Task: estimate the PET-OMAD-S (machine-learned potential) result for Hf2Ti2C3N (space group R3m) (remark: without LO-TO splitting).
Answer: highest phonon wavenumber at q = 0 (without LO–TO splitting) 696 cm^-1

Q: What does GFN1-xTB (tight binding) give for Ga2PAs (space group R3m) (R3m order with 25% unlike pairs)?
A: The atomic volume is 23.3 Å³ per atom.

Q: What does PET-OMAD-S (machine-learned potential) give for Cd$_{5}$S$_{4}$Se (space group No. 8) (biaxially strained by +2% in the (010) plane)?
A: The total energy per atom referenced to zero strain is 5.429 meV per atom and the ⟨σ$_{∥}$⟩ (tension positive) is 1.716 GPa.

Q: What does DFT (PBEsol) give for Al$_{5}$P$_{4}$As (space group No. 82)?
A: The ε$_{s}$ is 10.7.

Task: estimate the DFT (PBEsol) result for NaSnNbBiO$_{6}$ (space group No. 216).
Answer: formation energy -1.62 eV/atom

Task: estimate the DFT (PBE) result for Al$_{4}$P$_{3}$As (space group No. 8) (remark: without LO-TO splitting).
Answer: highest phonon wavenumber at q = 0 (without LO–TO splitting) 422 cm^-1

Task: estimate the DFT (PBE) result for magnesium tin nitride (space group No. 160) (at p = 10 GPa).
Answer: volumetric strain -7.189 %

Task: estimate the optB88-vdW result for Ge2Sn2S3Se (space group Pm) (at 2 GPa).
Answer: atomic volume 23.9 Å³ per atom

Task: estimate the DFT (PBEsol) result for Fe2CoPt3Ni2 (space group Pmm2) (+1.5% biaxial strain in the (001) plane).
Answer: atomic volume 12.7 Å³ per atom

Task: estimate the HSE06@PBE result for TaSbO$_{5}$ (space group No. 107) (at p = 8 GPa).
Answer: computed lowest direct bandgap 3.975 eV

Task: estimate the DFT (PBEsol) result for CdNi$_{3}$O$_{4}$ (space group No. 12) ([100], [001] shear strain component = +1.5%).
Answer: magnetization M 0.00 μB/atom

Q: What does DFT (LDA) give for pyrite-type gold diantimonide?
A: The atomic volume is 24.2 Å³ per atom.
Experiment gives it a volume of 24.60 Å³/atom (diffraction).

Task: estimate the DFT (PBE) result for Tl$_{3}$BiF$_{6}$ (space group No. 225) (at p = 1 GPa).
Answer: directionally averaged hole effective mass (harmonic mean) 0.381 m0

Task: estimate the DFT (r2SCAN) result for cubic potassium metaniobate (-2.25% biaxial (110) strain at constant perpendicular cell length).
Answer: computed lowest direct bandgap 2.587 eV

Task: estimate the DFT (PBE) result for FeSi-type RuSi (space group P213).
Answer: bulk modulus K 208 GPa

Q: What does DFT (r2SCAN) give for Pt6Si5 (space group P21/m)?
A: The smallest first-neighbour distance of platinum is 2.338 Å and the distance from platinum to the furthest atom in its first coordination sphere is 3.017 Å.